DFT (PBE) run on BaCa₂PAs (P4mm, tetragonal), substitutional sulfur impurity at the phosphorus site (S_P), 1 out of 6 (remark: doubtful) finished: substitution energy = -0.94 eV
hybrid DFT (HSE06) run on InAlPAs (R3m, rhombohedral), (112̄0) surface, slab thickness = 10.3 Å finished: calculated band gap = 1.52 eV
LAK run on Mg5In (P-62m), neutral Mg vacancy (next to 3 In and 9 Mg), 36-atom cell, Mg-rich (remark: doubtful: it includes the strain energy of another functional's geometry) finished: E_form = 0.45 eV
DFT (r2SCAN) run on In3AsSb2 (Imm2) finished: enthalpy of formation = -0.28 eV/atom
rev-vdW-DF2 run on rock-salt ZrN, (110) surface, slab thickness = 6.5 Å finished: electronic density of states near the Fermi level (within about 0.2 eV) = 0.495 states/eV per atom
PET-MAD-S 1.6 (machine-learned potential) run on Pb3SiGe4 (P-43m) finished: mean atomic volume = 29.2 Å³ per atom
PET-OMat-S+D3(BJ) (machine-learned potential) run on Sn₂Pt₂S₇Se (Cm, monoclinic) finished: bulk modulus B = 38 GPa
DFT (PBEsol) run on InGaAl₂Se₆ (R3, rhombohedral), neutral hydrogen interstitial defect (Hᵢ), 30-atom supercell finished: max. displacement of host atoms = 0.416 Å
r²SCAN0 run on ScIn2Al2GaN6 (Cm) finished: calculated band gap = 3.50 eV
DFT (PBE) run on CsCl-type YZn finished: mean atomic volume = 22.9 Å³ per atom [measured: volume 22.56 Å³/atom (diffraction)]
DFT (PBE) run on MoSi2-type TaNi₂, (110) surface, slab thickness = 11.2 Å finished: mean NN distance = 2.534 Å, film thickness (nucleus to nucleus) = 8.927 Å, smallest interatomic separation = 2.500 Å
PBE0@PBE run on ZrPI, neutral zirconium vacancy (V_Zr) in a sheet, 36-atom supercell (remark: doubtful) finished: electron affinity (EA) = 4.27 eV